Crystal; Space group; Case; Method; Remark; Result; experiment
YMnAs2; P4/nmm; -; LDA; -; "DOS within ~0.2 eV of EF 0.456 states/eV per atom; spin polarisation of the electronic states near the Fermi level -1.02 %; maximum local spin moment 1.761 Bohr magnetons"; -
CdMnS2; Cm; -; AM05; doubtful; directionally averaged hole effective mass (harmonic mean) 1.155 m_0; -
ZnMnSeS; P3m1; -0.8% biaxial strain in the (0001) plane; GGA-PBE; -; "unit cell dimension a 3.978 Å; unit-cell edge length c 26.53 Å; calculated density 4.226 g/cm³; ⟨dNN⟩ 2.432 Å; shortest bond length from Zn to its first coordination sphere 2.362 Å; maximum distance from Zn to its first-shell neighbors 2.476 Å"; -
8H-ZnS; P6_3mc; -2% (0001) biaxial strain; PBEsol+D3(BJ); -; directionally averaged hole effective mass (harmonic mean) 0.427 m_0; unstrained ZnS (phase not stated): hole mass 0.59 m_e
WFe; Cmmm; -; revPBE; -; magnetic moment per atom 0.0 μB/atom; -
Sc3Y2N5; I4/mmm; -; r²SCAN; -; directionally averaged hole effective mass (harmonic mean) 0.361 m_0; -
BP; -; sheet; PET-OMAD-S (machine-learned potential); -; average in-plane Young's modulus of the sheet 130.4 N/m; -
ilmenite-type NaNbO3; R-3; -; PET-MAD-S 1.6 (machine-learned potential); -; volume 13 Å³ per atom; volume 12.83 Å³/atom (diffraction)
Re2S3Se; -; sheet, at the lattice parameters of W2S3Se; GGA-PBEsol; doubtful: the cells may differ in a second way, such as a distortion that only some of them made, so their differences needn't come from the stated change; DOS within ~0.2 eV of EF 0.374 states/eV per atom; -
Ag2NiSn; Pmm2; (001) in-plane biaxial strain of +4.5%, no out-of-plane cell relaxation; GGA-PBE; -; "DOS within ~0.2 eV of EF 0.612 states/eV per atom; energy difference ΔE with respect to the unstrained lattice 43.58 meV atom⁻¹; mean in-plane stress σ∥ (positive = tensile) 7.880 GPa"; -
InAl2GaSe6; -; sheet, +2.4% equibiaxial in-plane strain; GGA-PBE; -; "directionally averaged hole effective mass (harmonic mean) 0.573 m_0; energy difference ΔE with respect to the unstrained lattice 8.843 meV atom⁻¹; average in-plane stress (tensile positive) 2.079 N/m"; -
WCrP2Cl2; P-6m2; at 1.5 GPa; rev-vdW-DF2; -; relative volume change -2.360 %; -
antifluorite Mg2Pb; -; -; MACE-MPA-0 (machine-learned potential); -; "longitudinal sound velocity vl (polycrystalline) 3.159 km s⁻¹; polycrystalline transverse sound velocity 1.652 km s⁻¹; Debye temperature from elastic constants 182.2 K"; Debye temperature 244 K
SnGeSSe3; P3m1; [1-100] axis strained uniaxially by +2%; PBE+D3(BJ); -; volume 23 Å³ per atom; -
InGaS3; R-3; -; MACE-MPA-0 (machine-learned potential); -; "single-crystal elastic constant C44 15.70 GPa; Poisson's ratio νH in the Hill approximation 0.376; longitudinal sound velocity vl (polycrystalline) 4.885 km s⁻¹; polycrystalline transverse sound velocity 2.180 km s⁻¹; Debye temperature from elastic constants 266.9 K"; -
NiCr2S4; Fd-3m; -; GGA-PBEsol; doubtful; "calculated density 4.445 g/cm³; ⟨dNN⟩ 2.202 Å; unit cell dimension a 9.545 Å; mean distance between the chromium site and the 6 closest atoms 2.341 Å"; -
AlCu; P-6m2; -; r²SCAN; doubtful: it includes the strain energy of another functional's geometry; formation energy -0.1 eV/atom; AlCu (C2/m): formation enthalpy -9.8 kcal/mol (298 K)
ScLaBiFeO6; R3; -; SevenNet-l3i5+D3(BJ) (machine-learned potential); -; bulk modulus 73 GPa; -
kesterite Cu2ZnSnSe4; -; -1.5% (001) biaxial strain; LAK; -; theoretical smallest direct gap 0.391 eV; unstrained Cu2ZnSnSe4 (kesterite, I-4): band gap 1.05 eV (direct, at zone centre, diffuse reflectance and transmission)
ZrTiO4; C2/m; +0.75% (010) biaxial strain; HSE03; -; theoretical band gap 4.8 eV; unstrained ZrTiO4 (alloy, Pbcn): band gap 3.65 eV (diffuse reflectance at room temperature)
Mg2CdZnSe4; Pm; -; GGA-PBEsol; -; average electron effective mass 0.12 m_0; -
CrSeO4; C2/c; -; GGA-PBEsol; -; magnetic moment per atom 0.7 μB/atom; -
Heusler Co2FeSi; -; -; GGA-PBE; -; "mean magnitude of the group velocity on the Fermi surface 2.855 10⁵ m/s; maximum local spin moment 2.774 Bohr magnetons; Drude plasma energy ħω_p averaged over directions 6.135 eV; directionally averaged resistivity–mean free path product 8.489 10⁻¹⁶ Ω m²"; ordered moment 2.6 μB (L2_1 full Heusler, for Fe, 300 K, XMCD at L2)
Cu2GaN2I; I-4m2; -; r²SCAN; -; DOS within ~0.2 eV of EF 0.322 states/eV per atom; -